Q: What does GW (G₀W₀@PBE) give for K2Al3 intermetallic [I4/mmm, #139]?
A: The calculated band gap E_g is 0.61 eV.

Q: What does B3LYP give for the cesium lanthanum cadmium telluride CsLaCdTe3 [Cmcm, #63] ([100] axis strained uniaxially by +1.5%)?
A: The calculated lowest direct band-gap energy E_dir is 2.865 eV.

Q: What does DFT (LDA) give for Mn3Si [Fm-3m] (+1% biaxial strain in the (001) plane, other dimensions held)?
A: The calculated band gap E_g is 0.00 eV.
Experimentally, unstrained Mn3Si (Fm-3m) has a band gap of 0 eV (metallic, no gap).

Q: What does DFT (PBEsol) give for cubic perovskite calcium zirconate?
A: The atomic volume is 13.8 Å³ per atom.
Measurements on it find a volume of 12.99 Å³/atom (diffraction).

Q: What does hybrid DFT (HSE06) give for Na2Bi2O2SSe [Cmm2, #35] (ordered Cmm2 structure) (remark: doubtful: it includes the strain energy of another functional's geometry)?
A: The energy relative to the P4mm ordering is 1.478 meV per atom.

Task: estimate the hybrid DFT (HSE06) result for NbW2Al [P4/mmm] (P4/mmm order with 67% unlike pairs).
Answer: calculated band gap E_g 0.00 eV

Task: estimate the TPSS result for the titanium tantalum niobium germanide Ti3Ta2NbGe4 [Amm2, #38] (biaxially strained by +2% in the (001) plane).
Answer: D(E) averaged from about 0.2 eV below to about 0.2 eV above E_F 0.372 states/eV per atom

Q: What does WC give for the magnesium titanium carbide MgTi2C [R3m, #160]?
A: The E_f is -0.53 eV per atom.

Q: What does DFT (r2SCAN) give for In7Pb5 intermetallic [Pmm2, #25] (biaxially strained by +1.5% in the (001) plane)?
A: The unit cell dimension a is 3.391 angstrom, the unit cell dimension b is 10.63 angstrom, the unit cell dimension c is 9.604 angstrom, the ρ is 8.821 g/cc, the mean NN distance is 3.362 angstrom and the smallest first-neighbour distance of indium is 3.318 angstrom.

Q: What does SevenNet-l3i5 (machine-learned potential) give for Rb2MnI6 [Fm-3m]?
A: The bulk modulus B is 8 GPa.

Task: estimate the r2SCAN+D3(BJ) result for C14H12N2O4 [P-1, #2] (biaxially strained by +0.8% in the (001) plane) (remark: doubtful: the cell may not be fully relaxed).
Answer: conduction-band effective mass 3.06 mₑ

Task: estimate the DFT (r2SCAN) result for FeZn2Al6 intermetallic [P-62m, #189] (biaxially strained by -1% in the (0001) plane).
Answer: unit cell dimension a 7.019 angstrom, unit cell dimension c 3.030 angstrom, ρ 4.477 g/cc, mean NN distance 2.503 angstrom, smallest first-neighbour distance of iron 2.416 angstrom and longest Fe–X distance (X = first-shell neighbor) 2.556 angstrom

Q: What does DFT (PBEsol) give for ordered Y2Si2.5Ge0.5 [C2/m, #12] ([001] axis strained uniaxially by -1%)?
A: The D(E) averaged from about 0.2 eV below to about 0.2 eV above E_F is 0.261 states/eV per atom, the total energy per atom referenced to zero strain is 0.904 meV per atom and the σ (uniaxial, tension positive) is -1.468 GPa.

Q: What does DFT (r2SCAN) give for ordered In0.75Al0.25Sb [P-1, #2] (ordering with C2/m symmetry, 42% of pairs unlike)?
A: The D(E) averaged from about 0.4 eV below to about 0.4 eV above E_F is 0.526 states/eV per atom.

Task: estimate the vdW-DF-C09 result for ordered Cs0.5K1.5S [P-4m2, #115].
Answer: atomic volume 35.3 Å³ per atom

Task: estimate the PET-OMat-S (machine-learned potential) result for MgSnPBi [I212121, #24] (remark: without LO-TO splitting).
Answer: highest phonon wavenumber at q = 0 (without LO–TO splitting) 323 1/cm